DFT results

[r2SCAN+U] V2As2O7 (I41md): largest altermagnetic splitting = 0.02 eV, mean altermagnetic splitting = 0.007 eV, lead of the best altermagnetic order over the best other = 2.2 meV per magnetic atom
[r²SCAN] Ni2Hf3Si2O4 (I4/mmm): bulk modulus = 196 GPa
[r²SCAN] Al2BN3 (Cmc21): formation energy = -1.36 eV per atom
[r2SCAN+rVV10] lanthanum nickel tin sulfide La2NiSnS6 (C2/m): magnetic moment = 0.00 μB per atom
[r2SCAN+rVV10] LaAgSb2O5 (P21/c): volume = 15.4 Å³ per atom
[r2SCAN+rVV10] CuC5 (R-3m): formation energy = 0.15 eV per atom
[r2SCAN+rVV10] cesium lanthanum tin sulfide CsLaSn4S10 (P-1): shear modulus = 17 GPa, Young's modulus = 44 GPa
[r2SCAN+U] copper cobalt molybdenum oxide Cu6CoMo4O16 (F-43m) (remark: the magnetic order is undecided): largest atomic moment = 2.50 μB, magnetisation = 0.03 T, lead of parallel spins over the best other order = 0.0 meV per magnetic atom
[r²SCAN] Ru3Pd intermetallic (Cmcm): density = 12.32 g/cm³, energy above competing phases = 179 meV/atom, cohesive energy = 5.57 eV/atom, states at Fermi level = 1.16 per eV per atom
[r2SCAN+U] V2O3 (P-1): volume = 10.4 Å³ per atom; vs measured: V2O3 (R-3c): volume 9.91 Å³/atom (diffraction)
[r²SCAN] rubidium polyphosphate(121) (Immm): surface energy = 0.11 J/m²
[r²SCAN] zirconium tin sulfide ZrSnS3 (Pnma): density = 4.07 g/cm³, energy above competing phases = -18 meV/atom, cohesive energy = 4.85 eV/atom; vs measured: density 4.302 g/cm³ (orthorhombic, calculated from X-ray cell)
[r²SCAN] elemental sulfur (C2): electronic permittivity by r2SCAN = 4.17
[r²SCAN] lanthanum yttrium copper oxide La2YCuO5 (P21/m): density = 5.53 g/cm³, energy above competing phases = 152 meV/atom, cohesive energy = 6.41 eV/atom
[r2SCAN+rVV10] silver scandium oxide Ag3ScO3 (P21/m): magnetic moment = 0.00 μB per atom
[r²SCAN] magnesium boride Mg5B2 (I4/mcm): magnetic moment = 0.00 μB per atom
[r2SCAN+rVV10] SbBSeS3 (Pbca): magnetic moment = 0.00 μB per atom
[r2SCAN+U] tungsten molybdenum oxide WMoO3 (R-3): largest atomic moment = 1.67 μB, magnetisation = 0.00 T, lead of parallel spins over the best other order = -272 meV per magnetic atom
[r²SCAN] barium osmium carbide Ba3Os2C4 (Cmmm): density = 6.49 g/cm³, cohesive energy = 5.67 eV/atom, states at Fermi level = 0.714 per eV per atom
[HSE06] SrLaYHfO6 (P21): computed least direct gap = 6.29 eV, computed band gap with spin-orbit coupling = 6.25 eV
[r²SCAN] Co2GaGe (P-6m2): density = 8.62 g/cm³, energy above competing phases = 156 meV/atom, cohesive energy = 4.03 eV/atom, states at Fermi level = 0.38 per eV per atom
[r2SCAN+rVV10] YZrAsS5 (Pna21): computed band gap = 1.79 eV
[r2SCAN+U] magnesium nickel oxide MgNi2O4 (Imma): bulk modulus = 152 GPa
[r2SCAN+rVV10] aluminum titanium sulfide AlTiS3 (P2/c): magnetic moment = 0.02 μB per atom